[r2SCAN] In3PAsSb (space group Cm): lattice constant a = 14.51 Å, lattice constant b = 4.374 Å, cell parameter along the c axis = 6.183 Å, ρ = 5.352 g/cc, avg. NN distance r_NN = 2.622 Å, conventional unit cell angle β = 115.2 °
[PBEsol] Sc₆CdB₂Sb (space group P4/mmm), +2.4% [001] uniaxial strain: lattice constant a = 4.584 Å, cell parameter along the c axis = 9.508 Å, ρ = 4.367 g/cc, avg. NN distance r_NN = 2.500 Å, smallest first-neighbour distance of cadmium = 3.242 Å, largest Cd–ligand distance in the first coordination shell = 3.295 Å
[PBEsol] AgCu3O2 (space group R-3m): lattice constant a = 5.604 Å, ρ = 6.643 g/cc, avg. NN distance r_NN = 1.887 Å
[PBE] LiLaHfTiO₆ (space group F4̄3m): lattice constant a = 7.982 Å, ρ = 6.115 g/cc, avg. NN distance r_NN = 2.131 Å, smallest first-neighbour distance of titanium = 1.946 Å, largest Ti–ligand distance in the first coordination shell = 1.946 Å
[PBEsol] rhombohedral BaTiO3 (space group R3m), -3% biaxial strain in the (0001) plane: lattice constant a = 5.488 Å, cell parameter along the c axis = 7.038 Å, ρ = 6.328 g/cc, avg. NN distance r_NN = 2.064 Å, smallest first-neighbour distance of barium = 2.745 Å, largest Ba–ligand distance in the first coordination shell = 2.884 Å [measured: unstrained BaTiO3 (R3m): a = 5.656, c = 6.953 Å (diffraction); unstrained BaTiO3 (phase not stated): density 6.02 g/cm³ (with 0.45 wt% Fe2O3)]
[PBEsol] ZrTiS₄ (space group I4̄m2), biaxially strained by +1% in the (110) plane: lattice constant a = 4.937 Å, cell parameter along the c axis = 10.50 Å, ρ = 3.469 g/cc, avg. NN distance r_NN = 2.428 Å, smallest first-neighbour distance of zirconium = 2.480 Å, largest Zr–ligand distance in the first coordination shell = 2.526 Å
[PBEsol] Ba₂LaTaO₆ (space group C2/m): lattice constant a = 10.49 Å, lattice constant b = 6.063 Å, cell parameter along the c axis = 6.148 Å, ρ = 7.173 g/cc, avg. NN distance r_NN = 2.178 Å, conventional unit cell angle β = 125.1 °
[PBEsol] SrFe₂HfO₆ (space group R32): lattice constant a = 5.365 Å, cell parameter along the c axis = 12.74 Å, ρ = 7.434 g/cc, avg. NN distance r_NN = 1.984 Å
[PBE+D3(BJ)] WMo3S4Se4 (space group Pm), -3% biaxial strain in the (001) plane: lattice constant a = 5.391 Å, lattice constant b = 3.116 Å, cell parameter along the c axis = 12.65 Å, ρ = 7.156 g/cc, avg. NN distance r_NN = 2.424 Å, smallest first-neighbour distance of selenium = 2.506 Å
[PBEsol] Co₂Al₃ (space group R3̄m): lattice constant a = 2.726 Å, cell parameter along the c axis = 29.71 Å, ρ = 5.178 g/cc, avg. NN distance r_NN = 2.436 Å
[PBEsol] elemental iron (space group Fm3̄m) (remark: doubtful): lattice constant a = 3.403 Å, ρ = 9.415 g/cc, avg. NN distance r_NN = 2.406 Å [measured: Fe (Fm-3m): a = 3.577 Å (nanostructure); Fe (α, Im-3m): density 7.87 g/cm³]
[PBE+U] MgCr₂F₁₀ (space group C2): lattice constant a = 8.507 Å, lattice constant b = 6.135 Å, cell parameter along the c axis = 7.520 Å, conventional unit cell angle β = 116.1 °
[PBE] Sn₂SSe (space group R3̄m), biaxially strained by -2% in the (101̄0) plane: lattice constant a = 4.250 Å, cell parameter along the c axis = 20.20 Å, ρ = 5.603 g/cc, avg. NN distance r_NN = 2.927 Å, smallest first-neighbour distance of selenium = 2.993 Å, largest Se–ligand distance in the first coordination shell = 3.008 Å
[PBEsol] GaAl₃N₄ (space group P3m1), +1.6% [0001] uniaxial strain: lattice constant a = 3.120 Å, cell parameter along the c axis = 10.24 Å, ρ = 3.974 g/cc, avg. NN distance r_NN = 1.907 Å, smallest first-neighbour distance of gallium = 1.929 Å, largest Ga–ligand distance in the first coordination shell = 1.978 Å
[PBE] IrPt₃Si₄ (space group Pm): lattice constant a = 5.541 Å, lattice constant b = 3.618 Å, cell parameter along the c axis = 6.021 Å, ρ = 12.24 g/cc, avg. NN distance r_NN = 2.425 Å, conventional unit cell angle β = 90.36 °
[r2SCAN] cobaltous fluoride (space group P4₂/mnm), biaxially strained by -1.2% in the (001) plane: lattice constant a = 4.602 Å, cell parameter along the c axis = 3.221 Å, ρ = 4.718 g/cc, avg. NN distance r_NN = 1.982 Å, smallest first-neighbour distance of cobalt = 1.982 Å, largest Co–ligand distance in the first coordination shell = 2.053 Å [measured: unstrained CoF2 (P42/mnm): density 4.46 g/cm³ (298 K); unstrained CoF2 (tetragonal, P42/mnm): a = 4.71, c = 3.169 Å]
[r2SCAN] ZrTiV₂N₄ (space group P2/m), biaxially strained by +1.2% in the (001) plane (remark: doubtful): lattice constant a = 5.241 Å, lattice constant b = 3.076 Å, cell parameter along the c axis = 5.225 Å, ρ = 6.235 g/cc, avg. NN distance r_NN = 2.115 Å, smallest first-neighbour distance of zirconium = 2.205 Å
[PBEsol] lithium hexafluoroaurate (space group R3̄) (remark: doubtful): lattice constant a = 5.071 Å [measured: a = 4.995, c = 13.704 Å]
[PBE] InGaAsSb (space group R3m): lattice constant a = 4.385 Å, cell parameter along the c axis = 21.67 Å, ρ = 5.264 g/cc, avg. NN distance r_NN = 2.654 Å, smallest first-neighbour distance of antimony = 2.688 Å, largest Sb–ligand distance in the first coordination shell = 2.783 Å
[PBE+U] SrFeAlO₄ (space group C2): lattice constant a = 9.226 Å, lattice constant b = 5.204 Å, cell parameter along the c axis = 8.706 Å, conventional unit cell angle β = 94.30 °
[PBE] Ga₂AlAs₃ (space group Cm), -1.5% [100] uniaxial strain: lattice constant a = 20.82 Å, lattice constant b = 4.095 Å, cell parameter along the c axis = 7.036 Å, ρ = 4.575 g/cc, avg. NN distance r_NN = 2.477 Å, smallest first-neighbour distance of arsenic = 2.467 Å
[PBEsol] Sc2AlN3 (space group C2/c), +1% biaxial strain in the (100) plane: lattice constant a = 5.288 Å, lattice constant b = 9.361 Å, cell parameter along the c axis = 5.366 Å, ρ = 4.205 g/cc, avg. NN distance r_NN = 2.138 Å, smallest first-neighbour distance of aluminum = 2.099 Å
[PBE+D3(BJ)] Ga₄TeSe₃ (space group P3m1): lattice constant a = 3.857 Å, cell parameter along the c axis = 15.99 Å, ρ = 5.188 g/cc, avg. NN distance r_NN = 2.486 Å, smallest first-neighbour distance of gallium = 2.436 Å, largest Ga–ligand distance in the first coordination shell = 2.619 Å
[r2SCAN] Nb₂CN (space group C2/m), +4.5% [100] uniaxial strain: lattice constant a = 14.33 Å, lattice constant b = 3.121 Å, cell parameter along the c axis = 6.283 Å, ρ = 7.749 g/cc, avg. NN distance r_NN = 2.179 Å, smallest first-neighbour distance of nitrogen = 2.154 Å
[PBE] Bi₂Te₂S, isolated sheet: lattice constant a = 4.280 Å, avg. NN distance r_NN = 3.040 Å, height difference Δz between the highest and lowest atoms = 7.094 Å, smallest first-neighbour distance of sulfur = 3.032 Å, largest S–ligand distance in the first coordination shell = 3.032 Å
[PBEsol] TaNbN₂ (space group Imm2): lattice constant a = 2.930 Å, lattice constant b = 5.730 Å, cell parameter along the c axis = 5.074 Å, ρ = 11.77 g/cc, avg. NN distance r_NN = 2.215 Å, smallest first-neighbour distance of nitrogen = 2.215 Å
[PBE] LiRh₃ (space group Imm2), biaxially strained by -1.6% in the (100) plane: lattice constant a = 2.707 Å, lattice constant b = 8.513 Å, cell parameter along the c axis = 4.605 Å, ρ = 9.879 g/cc, avg. NN distance r_NN = 2.577 Å, smallest first-neighbour distance of rhodium = 2.567 Å
[PBEsol] PbHg₃SeTe₃ (space group P4/mmm), under 6 GPa: lattice constant a = 5.897 Å, cell parameter along the c axis = 5.814 Å, ρ = 10.44 g/cc, avg. NN distance r_NN = 2.907 Å, smallest first-neighbour distance of selenium = 2.907 Å, largest Se–ligand distance in the first coordination shell = 2.948 Å
[r2SCAN] Ta₂NbW₂C₅ (space group C2/m), -0.75% [001] uniaxial strain: lattice constant a = 10.41 Å, lattice constant b = 3.133 Å, cell parameter along the c axis = 7.608 Å, ρ = 13.50 g/cc, avg. NN distance r_NN = 2.178 Å, smallest first-neighbour distance of tungsten = 2.143 Å
[PBE] HfFe₆Ge₆ (space group P6/mmm): lattice constant a = 5.053 Å, cell parameter along the c axis = 8.082 Å, ρ = 8.822 g/cc, avg. NN distance r_NN = 2.518 Å [measured: a = 5.025, c = 8.015 Å (diffraction)]
[PBE] PdNi₆AuIn₄ (space group Pmm2): lattice constant a = 4.419 Å, lattice constant b = 5.192 Å, cell parameter along the c axis = 8.880 Å, ρ = 9.085 g/cc, avg. NN distance r_NN = 2.569 Å, smallest first-neighbour distance of palladium = 2.542 Å
[PBEsol] MnFePd₆ (space group Fm3̄m): lattice constant a = 7.690 Å, ρ = 10.95 g/cc, avg. NN distance r_NN = 2.719 Å, smallest first-neighbour distance of palladium = 2.719 Å, largest Pd–ligand distance in the first coordination shell = 2.719 Å